DFT results

double perovskite Ba2NiMoO6 (Fm-3m) was studied in HSE06 hybrid DFT, where its calculated Eg equals 3.76 eV.
NaMgH3 (Pnma) was studied in HSE06 hybrid DFT, where its calculated direct gap Eg^dir equals 4.53 eV.
TaWO5 (C2/c) was studied in r2SCAN+U, where its D_calc equals 8.67 g/cm³ and its decomposition energy ΔEd (compound minus competing phases) equals 29 meV/atom.
La2Ge2Si (C2/m) was studied in r2SCAN meta-GGA, where its net spin moment equals 0.00 μB/atom.
Within r2SCAN meta-GGA, PrVO3 (Pnma) is found to have a ΔEf of -3.22 eV atom⁻¹.
SbI3Br2Cl6 (P-1) was studied in HSE06 hybrid DFT, where its calculated Eg equals 2.09 eV.
YTeBr (Pmmn) was studied in r2SCAN+rVV10, where its bulk modulus equals 24 GPa.
In experiments on CdTe (F-43m), the volume is 34.01 Å³/atom (diffraction). Within r2SCAN+rVV10, CdTe is found to have an average volume per atom of 34.6 Å^3/atom.
a CaTaN2(10-14) slab (R-3m) was studied in DFT (PBEsol), where its surface energy per unit area equals 1.03 J/m^2.
Experiment gives CuInTe2 (I-42d) a band gap of 0.95 eV. chalcopyrite CuInTe2 was studied in HSE06 with spin-orbit coupling, where its calculated Eg equals 0.77 eV.
Within PBEsol+DMFT at 600 K with a fixed double counting, paramagnetic, FeNiPt2 (P4/mmm) is found to have a gap in the paramagnetic DMFT spectral function of 0.0 eV, a max. local √⟨m_z²⟩ (DMFT) of 2.99 μB and a largest long-lived local moment along one axis in paramagnetic DMFT of 2.82 μB.
Within r2SCAN+rVV10, Tl8S3I2 (C2/m) is found to have a bulk modulus of 15 GPa.